{"compound": "Cl2 I2 Ta1", "space_group": "Immm", "method": "r2SCAN+rVV10", "field gradient Vzz (Ta) [×10²¹ V/m²]": -16.7, "field gradient's asymmetry (Ta)": 0.49, "quadrupole coupling size (Ta) [MHz]": 1283, "highest NQR line (Ta) [MHz]": 268, "field gradient Vzz (Cl) [×10²¹ V/m²]": 5.25, "field gradient's asymmetry (Cl)": 0.19}
{"compound": "Rh8Al intermetallic", "space_group": "I4/mmm", "method": "r2SCAN", "colour CIELAB (L*)": 90, "colour CIELAB (a*)": -1, "colour CIELAB (b*)": 3, "colour CIELAB (C*)": 3}
{"compound": "C4H18Cl2CuN10O2", "space_group": "P-1", "method": "r2SCAN+rVV10", "volume [Å³ per atom]": 9.0, "expt.": "volume 9.74 Å³/atom (diffraction)"}
{"compound": "Na5V7O14", "space_group": "P1", "method": "r2SCAN+U", "mean Bader charge (Na) [e]": 0.88, "mean Bader charge (V) [e]": 1.99, "mean Bader charge (O) [e]": -1.31}
{"compound": "Ba1 Ca2 O8 P2", "space_group": "R-3", "method": "r2SCAN", "electron mass (in the ab plane) [m_e]": 2.0, "electron mass (along c) [m_e]": 2.3}
{"compound": "Ge1 Se6 Sn5", "space_group": "C2/m", "method": "r2SCAN+rVV10", "shear modulus [GPa]": 33.2, "Young's modulus [GPa]": 83.0, "Poisson ratio": 0.25, "density [g/cm³]": 6.06, "hydrostatic bulk modulus [GPa]": 55.7, "universal anisotropy index": 2.2}
{"compound": "thallium cobalt manganese selenide (TlCoMnSe3)", "space_group": "P21/m", "method": "r2SCAN", "electrons per atom (filled shells, Tl 6s)": 1.9, "band centre from the Fermi level (filled shells, Tl 6s) [eV]": -5.22, "electrons per atom (filled shells, Tl 6p)": 1.0, "electrons per atom (filled shells, Co 3d)": 7.5, "band centre from the Fermi level (filled shells, Co 3d) [eV]": -2.63, "electrons per atom (filled shells, Mn 3d)": 5.3}
{"compound": "Mn5Si4O14", "space_group": "P-1", "method": "r2SCAN+U", "formation energy [eV per atom]": -2.56}
{"compound": "thallium cobalt titanium sulfide (TlCoTiS3)", "space_group": "P21/m", "method": "r2SCAN", "hole mass (at 2° from the normal to the bc plane) [m_e]": 1.9, "hole mass (along b) [m_e]": 2.3, "hole mass (at 2° from c) [m_e]": 6.4}
{"compound": "potassium lithium chromium chloride (KLiCrCl6)", "space_group": "C2", "method": "r2SCAN+U+rVV10", "volume [Å³ per atom]": 25.4}
{"compound": "Co4Ni8Cu intermetallic", "space_group": "C2/m", "method": "r2SCAN", "volume [Å³ per atom]": 10.7}
{"compound": "CaPdAu2 intermetallic", "space_group": "P4/mmm", "method": "r2SCAN", "states at Fermi level with spin-orbit coupling [per eV per atom]": 0.21}